Calculated properties

half-Heusler HfPdSn (F-43m), on the r2SCAN structure; RPA (remark: from white Sn); ΔHf: -0.81 eV/atom
Cs2ZnGe3Te8 (P212121, orthorhombic); revPBE+D3; ΔHf: -0.34 eV/atom
InBr (Cmcm, orthorhombic); LAK; ΔHf: -0.93 eV/atom [experiment: formation enthalpy -176 kJ/mol, or -0.912 eV/atom (orthorhombic)]
Ti2AlC MAX phase; r²SCAN; ΔHf: -0.79 eV/atom
orthorhombic As2O5; GGA-PBE; ΔHf: -1.05 eV/atom [experiment: formation enthalpy -1.369 eV/atom]
eta-AuSn4 (Ccce, orthorhombic); vdW-DF3-opt2; ΔHf: -0.09 eV/atom [experiment: AuSn4 (η, Aea2): formation enthalpy -38.7 kJ/mol (273 K)]
Lu5Ge3 (P63/mcm, hexagonal); vdW-DF2; ΔHf: -0.62 eV/atom [experiment: formation enthalpy -745 kJ/mol (give or take 0.023, at 298 K)]
Rb3Nb2AsSe11 (Cc); HSE; ΔHf: -0.84 eV/atom
KCN (Pmmn); GGA-PBE; ΔHf: -0.27 eV/atom [experiment: KCN (I, Fm-3m): formation enthalpy -113.47 kJ/mol (298.15 K, solution calorimetry)]
A15 Cr3Si; vdW-DF-cx; ΔHf: -0.37 eV/atom [experiment: formation enthalpy -30 kcal/mol (298 K)]
CeSn3 (Pm-3m, cubic); r2SCAN+D3; ΔHf: -0.57 eV/atom [experiment: formation enthalpy -234 kJ/mol (give or take 0.021, by direct calorimetry)]
NbBr5 (P-1, triclinic); HSE; ΔHf: -0.99 eV/atom [experiment: NbBr5 (monoclinic): formation enthalpy -556 kJ/mol, or -0.96 eV/atom (298 K)]